- tetragonal Ti2NbBi in P4/mmm: PET-OMat-S (machine-learned potential) lowest ω_opt(Γ) (< 0 if imaginary) 107.1 cm⁻¹
- cubic CdPdNiIn in F-43m, constrained to the MgPdNiIn lattice: DFT (PBEsol) N(E) within ~0.2 eV of EF 0.452 states/eV per atom, mean Fermi speed 7.898 10⁵ m/s, largest atomic spin magnetic moment 0.000 Bohr magnetons, direction-averaged Drude plasma frequency 7.174 eV, (ρλ)_avg over directions 7.986 10⁻¹⁶ Ω m²
- cubic Ba2ZnSbO6 in Fm-3m: vdW-DF2 volume 15.1 Å3/atom
- orthorhombic Si4CGe3 in Amm2: hybrid DFT (HSE06) ΔEf 0.27 eV per atom
- monoclinic BaSrBi2O2S3 in Cm: DFT (PBEsol) volume 23.1 Å3/atom
- tetragonal NbAg4 in I4/m, -3% (001) biaxial strain: WC N(E) within ~0.2 eV of EF 0.820 states/eV per atom
- monoclinic YNbSe4 in C2/c, +1% (010) biaxial strain: DFT (r2SCAN) (remark: without LO-TO splitting) highest optical phonon frequency at Γ 277 cm⁻¹
- hexagonal GeSiC2 in P-6m2, +1% uniaxial deformation along [11-20], cell otherwise fixed: r2SCAN+rVV10 energy difference ΔE with respect to the unstrained lattice 2.245 meV/atom, uniaxial stress (tension positive) 4.909 GPa
- rhombohedral MoGeO2 in R-3m, uniaxial [11-20] strain of -1%: DFT (PBEsol) lowest ω_opt(Γ) (< 0 if imaginary) 75.44 cm⁻¹
- B20 NiSi in P213, +2.4% uniaxial strain along [001]: DFT (PBEsol) N(E) within ~0.2 eV of EF 0.322 states/eV per atom, energy difference ΔE with respect to the unstrained lattice 1.957 meV/atom, uniaxial stress (tension positive) 1.768 GPa
- tetragonal KBaSb in P4/nmm: PET-OMat-S (machine-learned potential) volume 50.2 Å3/atom
- monoclinic Rb3KN4F2 in Cm: DFT (r2SCAN) crystallographic density Dx 3.127 g/cc, average nearest-neighbour interatomic distance 2.122 Å, lattice parameter a 14.58 Å, b 3.938 Å, c 7.234 Å, β (conventional cell) 95.09 deg
- Sr2Cd2SiGe in P4mm: DFT (PBEsol) N(E) within ~0.2 eV of EF 0.219 states/eV per atom, isotropic shear modulus μ (Hill approximation) 30.31 GPa, polycrystalline Young's modulus (Hill) 75.09 GPa, C11 93.23 GPa, C12 19.15 GPa, C13 31.19 GPa
- MgTe in F-43m, +1.6% biaxial strain in the (001) plane: GLLB-SC theoretical bandgap energy 4.33 eV; vs experimental value: unstrained MgTe (F-43m): band gap 3.5 eV (quoted in the Experimental column of Table 1)
- trigonal BaLaPd2Ga2 in P-3m1: DFT (PBEsol) volume 23.9 Å3/atom
- rhombohedral Lu2C3N6 in R32: DFT (PBEsol) volume 15.0 Å3/atom; vs experimental value: volume 15.16 Å³/atom (293 K, diffraction)
- cubic MgTi2Ir in Fm-3m: optPBE-vdW θD from the mean sound velocity 278.5 K
- orthorhombic KIn2 in Imma: DFT (r2SCAN) N(E) within ~0.2 eV of EF 0.566 states/eV per atom
- monoclinic BiSb3S6 in Cm: rVV10 average distance from the S site to the atoms in its nearest-neighbour shell 2.857 Å
- KLiS in P4/nmm: WC effective mass of electrons 0.34 m₀
- tetragonal Ag2HgSiTe4 in I-42m: OFR2 ΔEf -0.10 eV per atom
- rhombohedral AuVO3 in R-3: OFR2 effective mass of electrons 1.98 m₀
- orthorhombic Zr4W4Al3Ga in Amm2, constrained to the Zr4Nb4Al3Ga lattice: DFT (PBEsol) lowest ω_opt(Γ) (< 0 if imaginary) -31.31 cm⁻¹
- ScTa2Fe3 in P4/mmm: r2SCAN+rVV10 volume 14.4 Å3/atom
- CrB-type tungsten monoboride, uniaxial [010] strain of +2.4%: DFT (PBEsol) lowest ω_opt(Γ) (< 0 if imaginary) 147.4 cm⁻¹
- cubic strontium fluorosilicate in Fm-3m: N12 one-third of the trace of the high-frequency dielectric tensor 1.730, static refractive index n(0) averaged over directions 1.315, signed birefringence (nε − nω) 0.000
- tetragonal RbLiWO4 in I-4: DFT (PBEsol) (remark: without LO-TO splitting) highest optical phonon frequency at Γ 945 cm⁻¹
- tetragonal Cu2ZnCl4 in P-42m: DFT (r2SCAN) theoretical minimum direct band gap 1.697 eV
- ZrSi2 in Cmcm, at 9 GPa: DFT (PBEsol) (remark: without LO-TO splitting) highest optical phonon frequency at Γ 477 cm⁻¹
- AgTaO3 in C2/m, +1.6% biaxial strain in the (010) plane: hybrid DFT (HSE06) theoretical minimum direct band gap 3.216 eV
- YV2Ga2 in I4/mmm, at 5 GPa: PBEsol+DMFT long-time d-shell moment in the paramagnet (maximum over sites) 0.545 Bohr magnetons, highest instantaneous on-site magnetic moment of the d electrons 2.003 Bohr magnetons, quasiparticle mass enhancement factor m*/mb 1.488
- SnGe3Si6 in R3m: GFN1-xTB (tight binding) volume 23.5 Å3/atom